Experiment gives TiO2 (anatase, I41/amd) a smallest direct gap of 3.5 eV.
Task: estimate the MGGAC result for baddeleyite-type titanium(IV) oxide.
Answer: calculated lowest direct bandgap 2.922 eV

Q: What does DFT (LDA) give for Ga2KF7 (Cmmm, orthorhombic)?
A: The calculated lowest direct bandgap is 3.995 eV.

Q: What does DFT (r2SCAN) give for Ag2NaRbSe2 (P-3m1, trigonal) (on the lattice of KNaAg2Se2)?
A: The calculated lowest direct bandgap is 0.565 eV.

Q: What does M06-SX give for tellurium(VI) oxide (R-3c, rhombohedral) (+2% uniaxial strain along [0001])?
A: The calculated lowest direct bandgap is 3.252 eV.

Q: What does HISS give for Be2CdPbSe4 (I-4)?
A: The calculated lowest direct bandgap is 2.456 eV, the directional harmonic mean hole mass ⟨1/m_h*⟩⁻¹ is 0.487 mₑ, the single-crystal elastic constant C11 is 95.73 GPa, the single-crystal elastic constant C12 is 50.57 GPa, the single-crystal elastic constant C13 is 49.82 GPa and the single-crystal elastic constant C33 is 52.88 GPa.

Task: estimate the HSE12s result for BiCd3I3 (Pm, monoclinic).
Answer: calculated lowest direct bandgap 0.768 eV and directional harmonic mean hole mass ⟨1/m_h*⟩⁻¹ 0.162 mₑ

Q: What does hybrid DFT (HSE06) give for Al2InAs3 (Imm2, orthorhombic) (-3.6% biaxial strain in the (001) plane, other dimensions held)?
A: The calculated lowest direct bandgap is 2.056 eV, the strain energy per atom is 34.30 meV per atom and the half-trace of the in-plane stress tensor (compression negative) is -6.674 GPa.

As measured, GaN (F-43m) has a band gap of 3.3 eV (zincblende, 0 K).
Task: estimate the hybrid DFT (HSE06) result for zinc-blende gallium mononitride.
Answer: calculated lowest direct bandgap 3.057 eV

Task: estimate the hybrid DFT (HSE06) result for PtTiSi (F-43m, cubic) (+1% biaxial strain in the (001) plane, other dimensions held).
Answer: calculated lowest direct bandgap 2.575 eV

Measurements on BN (hexagonal (layered), P63/mmc) find a smallest direct gap of 6.42 eV (film, 300 K, photocurrent excitation spectroscopy).
Task: estimate the rev-vdW-DF2 result for r-BN (R3m) (+1% uniaxial strain along [11-20]).
Answer: calculated lowest direct bandgap 4.633 eV

As measured, Se (P3221) has a smallest direct gap of 1.95 eV (at an unstated temperature).
Q: What does r2SCAN+D3(BJ) give for elemental selenium (R-3, rhombohedral)?
A: The calculated lowest direct bandgap is 1.704 eV.

Q: What does DFT-PBEsol give for RbSiH2 (C2, monoclinic)?
A: The calculated lowest direct bandgap is 2.273 eV.

Q: What does r2SCAN+D3(BJ) give for NaLiCdTiO4 (I-4) (-3% biaxial strain in the (001) plane)?
A: The calculated lowest direct bandgap is 4.098 eV.

Task: estimate the MVS result for Ga8TeSe7 (P3m1) (-0.75% uniaxial strain along [11-20]).
Answer: calculated lowest direct bandgap 2.032 eV

Q: What does GAM give for AlPSiS (P3m1, trigonal)?
A: The calculated lowest direct bandgap is 2.377 eV.

Experiment gives MgTe (F-43m) a band gap of 3.6 eV.
Q: What does hybrid DFT (HSE06) give for MgTe (P42/mnm)?
A: The calculated lowest direct bandgap is 3.276 eV.